Ba2In2Se5 (Pbca) by r2SCAN0 => cell volume per atom 31.3 Å³/atom; vs experiment: volume 30.57 Å³/atom (diffraction)